Calculated properties

crystal & symmetry & system & measured & theory & remark & atomic volume [Å³/atom] \\
\hline
BiTlNa$_2$I$_4$Br$_2$ & P1 & - & - & PET-OMat-S (machine-learned potential) & - & 41.2 \\
VRh3 & Pm-3m & -2.4% uniaxial strain along [001] & unstrained VRh3 (Pm-3m): volume 13.66 Å³/atom (diffraction) & HISS & - & 13.0 \\
W3Mo & P4/nmm & - & - & EAM (force field) & - & 15.9 \\
MgAs$_2$O$_6$ & P$\bar{3}$1m & uniaxial strain ε = -1.6% along [11$\bar{2}$0] & - & PBEsol & - & 10.0 \\
AlBP2 & P-4m2 & -0.5% uniaxial strain along [110] & - & PBEsol & - & 15.6 \\
Hg$_2$Cd$_3$MgS$_6$ & P3m1 & uniaxial strain ε = +1.6% along [11$\bar{2}$0] & - & HSE06 & - & 25.3 \\
K$_4$H$_4$TeS$_3$ & P1 & - & - & MACE-MPA-0+D3(BJ) (machine-learned potential) & doubtful & 23.3 \\
Mn$_5$As & Cmmm & - & - & r2SCAN & doubtful: it relaxed to a cell whose proportions differ from the given one's by over 8% & 15.4 \\
carborundum (SiC) & P$\bar{6}$m2 & uniaxial strain ε = -3% along [0001] & unstrained SiC (R3m): volume 10.33 Å³/atom (diffraction) & LDA & - & 12.7 \\
PtRuZrSc & F$\bar{4}$3m & biaxial ε$_∥$ = -1%, (001) plane & - & PET-OMat-S (machine-learned potential) & - & 17.7 \\
SnCuTi$_2$ & P4/mmm & - & - & LAK & - & 17.2 \\
NbTaZr & I4mm & - & - & PET-OMat-S (machine-learned potential) & - & 19.9 \\
IrCs$_2$ClBr$_5$ & I4mm & - & - & PBEsol & - & 32.0 \\
NiIrGe & P4/nmm & - & - & AM05 & - & 13.0 \\
In$_3$Sc$_2$YS$_6$ & C2/m & - & - & r2SCAN & - & 23.7 \\
SnPb$_2$Se$_3$ & Immm & - & - & r2SCAN+rVV10 & - & 28.2 \\
Al$_2$GaNAs$_2$ & Imm2 & - & - & PBEsol & - & 18.1 \\
mercury(II) sulfide (HgS) & R3m & - & HgS (F-43m): volume 25.05 Å³/atom (diffraction) & vdW-DF-C09 & - & 26.1 \\
AlBaSiN$_3$ & P2$_1$ & - & - & MS-B86bl & - & 12.9 \\
HfRb$_2$Br$_4$I$_2$ & C2/m & uniaxial strain ε = +1.2% along [010] & - & PET-OMat-S (machine-learned potential) & - & 41.4 \\
MgRh3B & Amm2 & - & - & HISS & - & 12.9 \\
TaLiNaCsS$_4$ & I$\bar{4}$ & external pressure of 3 GPa & - & r2SCAN+D3(BJ)+SOC & - & 24.7 \\
AlGaSb$_2$ & I$\bar{4}$2d & - & - & r2SCAN & - & 29.2 \\
In$_3$BN$_4$ & P$\bar{4}$3m & external pressure of 9 GPa & - & r2SCAN & - & 11.9 \\
CoSi2 & I4/mcm & - & CoSi2 (Fm-3m): volume 12.87 Å³/atom (diffraction) & LDA & - & 11.7 \\
Ga$_2$Tl$_2$Se$_3$Te & R3m & biaxial ε$_∥$ = +0.8%, (0001) plane & - & PET-OMat-S+D3(BJ) (machine-learned potential) & - & 29.2 \\
zinc dioxide (ZnO$_2$) & Pa$\bar{3}$ & - & - & r2SCAN+D4 & - & 9.6 \\
KCsH$_2$Cl$_4$ & I422 & - & - & SevenNet-0+D3(BJ) (machine-learned potential) & - & 26.2 \\
Cd$_2$MgSe$_2$Te & Imm2 & - & - & PET-OMat-S (machine-learned potential) & - & 31.1 \\
BaSeI & Immm & - & - & TPSS & - & 42.1 \\
BeMgGe$_2$P$_4$ & I$\bar{4}$ & biaxial ε$_∥$ = -2.4%, (001) plane & - & PBEsol & - & 19.0 \\
KNaH$_2$ & R3m & - & - & r2SCAN & - & 18.2 \\